Ga4SnSb2Te [I-42m], temperature: 900, carriers: electrons, doping: 19 / phonons at Γ and the response to a field (r2SCAN+rVV10) / static permittivity, as AMSET was given it 17.4 / polar phonon's effective energy 22 meV
SbAs3Te6 [P2_1/m] / r2SCAN+rVV10 / density 5.90 g/cm³ / energy above competing phases 31 meV/atom / cohesive energy 2.71 eV/atom
K3NaCr2O8 [C2/c] / hybrid DFT (HSE06) / theoretical band gap 4.46 eV
Bi3SbTe6 [R-3m] / perturbation theory (r2SCAN) / electronic permittivity, as AMSET was given it 26.6
Zn2CdS3 [Cc] / DFT (r2SCAN) / theoretical Kane energy of the transition across the least direct gap 9.89 eV
CdS2O3·2H2O [P2_1/c] / DD-r2SCANH with spin-orbit coupling / excess of the least direct gap over the band gap by DD-r2SCANH 0.07 eV
Al3Sc5 [C2/m], (11-1) surface plane / DFT (r2SCAN) / surface energy 1.45 J/m²
Rb2SiAs2 [Ibam] / AMSET without the carriers' screening of phonons (r2SCAN's bands fitted to HSE06's, with spin-orbit coupling) / share of polar phonons in the pure crystal's scattering of electrons at 600 K 98 % / ratio of the best axis's peak power factor with electrons at 600 K by AMSET to the worst axis's at that doping 24.4 / peak power factor with electrons at 600 K by AMSET along the best axis 25.4 μW/(cm K²) / conductivity with 10¹⁹ electrons per cm³ at 600 K by AMSET 8 S/cm / mobility with 10¹⁹ electrons per cm³ at 600 K by AMSET 5 cm²/(V s)
SrAl2Si2O8 [C2/c] / r2SCAN+rVV10 / bulk modulus 92 GPa [experiment: bulk modulus 84 GPa (monoclinic feldspar, single crystal, single-crystal XRD in diamond-anvil cell)]
Pb3Sc5 [P6_3/mcm], (10-10) surface plane / DFT (r2SCAN) / surface energy 1.14 J/m²
SnLi2GeS4 [I-42m] / DFT (r2SCAN) / net moment 0.00 μB per atom
Al3Fe8 [R-3m], (10-11) surface plane / DFT (r2SCAN) / work function 4.06 eV
TiNb3O6 [R-3] / DFT (r2SCAN) / lattice thermal conductivity along a at 300 K by the Boltzmann equation in r2SCAN 10.96 W/(m K) / lattice thermal conductivity along b at 300 K by the Boltzmann equation in r2SCAN 10.96 W/(m K) / lattice thermal conductivity along c at 300 K by the Boltzmann equation in r2SCAN 13.00 W/(m K) / free path beyond which half of the heat is carried at 300 K by the Boltzmann equation in r2SCAN 103.5 nm / mean lattice thermal conductivity with one isotope of each element at 300 K by the Boltzmann equation in r2SCAN 11.66 W/(m K) / share of the heat-carrying phonons' scattering that is by four-phonon collisions at 300 K by the Boltzmann equation in r2SCAN 2.7 %
Cr2MgSe4 [Fd-3m], (110) surface plane / DFT (r2SCAN) / surface energy 0.82 J/m²
TiZrC [C2/m] / DFT (r2SCAN) / resistivity at 300 K of a square wire 8 nm wide in r2SCAN, with any correction for spin-orbit coupling 44.2 μΩ cm / Drude lifetime of the electrons at 300 K in r2SCAN, with any correction for spin-orbit coupling 11.7 fs / phonon-limited resistivity at 77 K by Ziman's formula in r2SCAN, with any correction for spin-orbit coupling 3.51 μΩ cm / plasma energy in r2SCAN, with any correction for spin-orbit coupling 3.39 eV / rise of the phonon-limited resistivity with temperature at 300 K 0.422 % per K / ratio of the highest to the lowest resistivity by direction in r2SCAN, with any correction for spin-orbit coupling 2.35
TaGaSr2O6 [I4/m] / hybrid DFT (HSE06) / theoretical band gap 5.69 eV
Sr3CrS5 [P63/mcm], (11-20) surface / DFT (r2SCAN) / work function 2.98 eV
Pd3Se8 [R-3] / DFT (r2SCAN) / net moment 0.00 μB per atom
IrY2O6 [P2_1/c], (100) surface plane / DFT (r2SCAN) / surface energy 0.87 J/m²
Be2ZnS3 [Fdd2] / DFT (r2SCAN) / density 3.10 g/cm³ / energy above competing phases 18 meV/atom / cohesive energy 4.10 eV/atom
calcite-type AlBO3 / r2SCAN, harmonic / lowest optical phonon at Γ (negative if imaginary) by r2SCAN 322 cm⁻¹ / highest phonon at Γ without the LO shift by r2SCAN 1266 cm⁻¹ / lowest phonon among the waves that double the cell (negative if imaginary) by r2SCAN 201 cm⁻¹ / most imaginary phonon (negative, or 0 if there is none) by r2SCAN 0 cm⁻¹ / top of the phonon spectrum by r2SCAN 1452 cm⁻¹ / mean phonon frequency by r2SCAN 615.9 cm⁻¹
Al2SiTe [I-42d], pair: Si Te / a learned potential, in random cells that it relaxed and DFT didn't / ordering energy by a learned potential, in cells that it relaxed and DFT didn't 79 meV per atom
SnZn2GeN4 [Pc] / DFT (r2SCAN) / shear modulus 84 GPa / Young's modulus 216 GPa
Ru3Si [P4/mmm] / G0W0@r2SCAN / lifetime of electrons at 2 eV by G0W0 4.7 fs / inelastic mean free path of electrons at 2 eV by G0W0 3.35 nm / inelastic mean free path of electrons at 5 eV by G0W0 1.6 nm / lifetime of holes at 2 eV by G0W0 5.6 fs / inelastic mean free path of holes at 2 eV by G0W0 2.0 nm
HfGeSe3 [Pnma] / r2SCAN+rVV10 / energy of formation -1.01 eV per atom
V10Ga6C [P-31m] / DFT (r2SCAN) / bulk modulus 161 GPa
ordered ScSe0.75S0.25 [Pm-3m] / DFT (r2SCAN) / net moment 0.00 μB per atom
GaHf4C2 [Cmcm] / DFT (r2SCAN) / shear modulus 118 GPa / Young's modulus 288 GPa
MoYC2 [Pnma] / DFT (r2SCAN) / width of the hyperbolic range of photon energy 0.00 eV / chroma C* 3 / lightness L* 75 / redness a* 3 / yellowness b* 0.6 / least plasma energy over polarisations 2.65 eV
PbO [Cmcm] / HSE06 with spin-orbit coupling / theoretical band gap 2.01 eV [experiment: PbO (tetragonal alpha-PbO, P4/nmm): band gap 1.9 eV (optical measurement)]
Cd4BeTe5 [I-4] / Boltzmann equation in r2SCAN+rVV10 / share of the lattice thermal conductivity that is tunnelling between modes at 300 K by the Boltzmann equation in r2SCAN 2.53 % / ratio of the lattice thermal conductivity in r2SCAN with dispersion forces at 300 K in the best direction to that in the worst 1.16 / lattice thermal conductivity in r2SCAN with dispersion forces at 300 K in the worst direction 3.26 W/(m K) / mean width of the phonons, as a share of their frequency, in r2SCAN with dispersion forces at 300 K 1.4 % / mean lattice thermal conductivity at 300 K by the Boltzmann equation in r2SCAN 3.62 W/(m K)
Ni4CuAl3 [Cmmm] / DFT (r2SCAN) / energy of formation -0.52 eV per atom